First-principles data

Within DFT-r2SCAN, SrCu2Ga (space group R-3m) is found to have a unit-cell parameter a of 4.247 Å, a cell parameter along the c axis of 15.95 Å, a D$_{calc}$ of 5.687 g/cm³, an average distance from each atom to its closest neighbor of 2.608 Å, a shortest bond length from Cu to its first coordination sphere of 2.476 Å and a maximum distance from Cu to its first-shell neighbors of 2.547 Å. Experimentally, it has a = 4.271, c = 15.925 Å (diffraction).
monoclinic GeSi$_2$O$_6$ (space group No. 5) (-2.4% isotropic strain within the (001) plane) was studied in HSE06@PBE, where its calculated smallest direct gap equals 6.905 eV.
Within DFT-PBE, Zr2CN (space group Fd-3m) is found to have an average DOS within approximately ±0.4 eV of the Fermi level of 0.250 states/eV per atom.
RhPt2 (space group Immm) was studied in PET-OMat-S (machine-learned potential), where its V/N equals 15.1 Å³ per atom.
tetragonal SrAgSF (space group No. 129) was studied in DFT-PBEsol, where its m$_e$* equals 0.32 m₀.
Within DFT (LDA), rhombohedral lithium tantalum oxide (Li$_7$TaO$_6$) (space group No. 146) (under uniaxial strain of -1% in the [0001] direction) is found to have a calculated smallest direct gap of 4.722 eV.
Within PET-OMat-S+D3(BJ) (machine-learned potential), CsKGe2Cl6 (space group P4/mmm) is found to have a lowest zone-center optical phonon frequency (negative if imaginary) of -108.7 cm⁻¹.
tetragonal silver gallium zirconium oxide (AgGaZr$_2$O$_6$) (space group No. 123) was studied in DFT-PBE (remark: doubtful: it includes the strain energy of another functional's geometry), where its formation enthalpy equals -1.93 eV per atom.